Computed values

1. NiAs-type PtSn (P63/mmc): RPBE mean atomic volume 21 Å³/atom [measured: volume = 19.81 Å³/atom (diffraction)]
2. Ba₂GaSe₄ (P2₁/c, no. 14): r²SCAN+D3 a 13.226 Å, lattice parameter b 6.439 Å, c-axis lattice parameter 20.654 Å, crystallographic angle β 104.39 degrees [measured: a = 13.239, b = 6.431, c = 20.643 Å (single crystal, single-crystal X-ray diffraction, on the paper's own axes)]
3. zinc-blende InSb (F-43m): r²SCAN0 theoretical direct band gap 1.20 eV [measured: band gap = 0.18 eV (sphalerite, at Γ)]
4. Pd3P2S8 (P-3m1), on the r2SCAN+rVV10 structure: QSGW with the vertex theoretical band gap 3.0 eV [measured: optical gap = 2.2 eV (trigonal, approximate)]
5. CsBi₃Se₅ (Pnma, no. 62): revPBE formation energy from the elements -0.6 eV/atom
6. Zn₂PN₃ (Cmc2₁, no. 36): HSE06 formation energy from the elements -0.5 eV/atom
7. bismuth oxyiodate (Pca2₁, no. 29): r²SCAN0 theoretical direct band gap 5.10 eV
8. B20 cobalt monosilicide: vdW-DF3-opt2 elastic stiffness c33 374 GPa, elastic stiffness c44 122 GPa, elastic stiffness c66 122 GPa [measured: C44 = 118.5 GPa (single crystal, 6.5 K, sound velocities)]
9. C15 LaRu2 (Fd-3m): PBE mean atomic volume 19 Å³/atom [measured: volume = 19.10 Å³/atom (diffraction)]
10. B2 ScAg (Pm-3m, no. 221): vdW-DF2 mean atomic volume 22 Å³/atom [measured: volume = 19.86 Å³/atom (diffraction)]
11. half-Heusler HoNiSb: revPBE a 6.377 Å [measured: a = 6.262 Å (powder)]
12. scheelite-type barium tungstate (I4₁/a, no. 88): optB88-vdW orientation-averaged shear modulus G 26.3 GPa, Young's modulus of a randomly oriented polycrystal 69.4 GPa, aggregate Poisson's ratio 0.318, elastic stiffness c11 98.7 GPa, elastic stiffness c12 57.7 GPa, elastic stiffness c13 44.3 GPa
13. InSb2Se4Br (C2/m): SCAN a 21.079 Å, lattice parameter b 4.021 Å, c-axis lattice parameter 12.174 Å, crystallographic angle β 118.90 degrees [measured: a = 20.772, b = 4.002, c = 11.939 Å (293 K, X-ray diffraction, on the paper's own axes)]
14. CrCl3 (C2/m): PBE theoretical band gap 1.7 eV [measured: optical gap = 3.1 eV (monoclinic layered, optical transmission)]
15. spinel cadmium indate: PBE0 theoretical band gap 3.2 eV
16. rock-salt RbCl (Fm-3m): B3LYP theoretical direct band gap 6.33 eV [measured: band gap = 8.5 eV (NaCl structure)]
17. perovskite calcium stannate: PBE+D3 mean atomic volume 13 Å³/atom [measured: volume = 12.42 Å³/atom (diffraction)]
18. zabuyelite (lithium carbonate) (C2/c, no. 15): HSE06 formation energy from the elements -2.0 eV/atom [measured: formation enthalpy = -289.7 kcal/mol (298 K)]
19. FeB-type YPt (Pnma): BEEF-vdW formation energy from the elements -1.3 eV/atom [measured: formation enthalpy = -208 kJ/mol (powder, direct synthesis calorimetry at 1473 K)]
20. Heusler Ru₂HfSn (Fm-3m, no. 225): PBE+D3 mean atomic volume 16 Å³/atom
21. B2 HfCo (Pm-3m, no. 221): revPBE formation energy from the elements -0.4 eV/atom [measured: formation enthalpy = -85.7 kJ/mol (by direct synthesis calorimetry)]
22. B1 calcium selenide: HSE06 orientation-averaged shear modulus G 34.7 GPa, Young's modulus of a randomly oriented polycrystal 84.7 GPa, aggregate Poisson's ratio 0.220, elastic stiffness c11 111 GPa, elastic stiffness c12 20.0 GPa, elastic stiffness c13 20.0 GPa
23. tetragonal TlSe (I4/mcm): PBEsol formation energy from the elements -0.2 eV/atom [measured: formation enthalpy = -61.3 kJ/mol, or -0.318 eV/atom (298 K)]
24. pyrite-type manganese diselenide (Pa-3, no. 205): PBE+D3 (remark: D3 may have made this false) spin moment of manganese 2.77 μ_B [measured: ordered moment = 5 μB (pyrite, for Mn)]
25. Rb2ZrF6 (P-3m1): r²SCAN+rVV10 cohesive energy 5.15 eV/atom
26. CuAu-I-type platinum manganese: HSE06+D3 spin moment of manganese 4.25 μ_B [measured: ordered moment = 4.3 μB (powder, for Mn, 295 K, neutron diffraction)]
27. α-GeSe (Pnma): revPBE+D3 (remark: D3 may have made this false) mean atomic volume 24 Å³/atom [measured: volume = 22.91 Å³/atom (diffraction)]
28. clinopyroxene LiCrGe₂O₆ (P2₁/c, no. 14): revPBE+D3 (remark: in its own antiferromagnetic order) magnetic moment 0.0 Bohr magnetons per atom
29. boron subphosphide (R-3m, no. 166): PBE formation energy from the elements -0.3 eV/atom [measured: formation enthalpy = -129.7 kJ/mol (298 K, from white phosphorus; uncertainty up to 25 kcal/mol; assumed Debye temperature used, vapour equilibrium)]
30. KCu3S2 (C2/m): revTPSS formation energy from the elements -0.4 eV/atom
31. cubic GaV₄Se₈: SCAN magnetic moment 0.4 Bohr magnetons per atom [measured: GaV4Se8 (rhombohedral distorted lacunar spinel, R3m): saturation moment per atom = 0.06538 μB (1.8 K, SQUID magnetometry)]
32. CeNiC₂ (Amm2, no. 38): BLYP a 3.940 Å, lattice parameter b 4.585 Å, c-axis lattice parameter 6.163 Å [measured: a = 3.874, b = 4.546, c = 6.159 Å (orthorhombic Amm2, 293 K, single crystal XRD, on the paper's own axes)]